At the DFT (r2SCAN) level, orthorhombic Hf3 N2 O3 (Cmcm) shows an electron effective mass m_n* (density of states) of 2.6 mₑ, an electron effective density of states (Nc) at 300 K of 1.1e+20 per cm³, a gap to the next-higher conduction band of 0.00 eV, a hole effective mass of 1.2 mₑ, a m_dh* of 1.5 mₑ and a N_v at 300 K of 4.6e+19 per cm³.
At the r2SCAN+rVV10 level, hexagonal Se2 W1 (P6₃mc) shows a m_h (∥ ab) of 0.84 mₑ and a c-axis hole effective mass of 0.85 mₑ. When Se2 W1 (1H monolayer, P63/mmc) is measured, the hole mass is 0.4 m_e (monolayer, doped, scanning SET compressibility). When Se2 W1 (monolayer, P63/mmc) is measured, the hole mass is 0.45 m_e (monolayer, temperature dependence of Shubnikov-de Haas oscillation amplitude).
At the r2SCAN+rVV10 level, Eu5Bi3 (P63/mcm) shows an absorptive part of the interband relative permittivity at 3 eV of 12 and an absorptive part of the interband relative permittivity at 5 eV of 8.2.
At the DFT (r2SCAN) level, orthorhombic Co1 La4 Sn8 (Pmm2) shows a second-order elastic constant C44 of 34.7 GPa, a second-order elastic constant C55 of 37.5 GPa and a second-order elastic constant C66 of 49.2 GPa.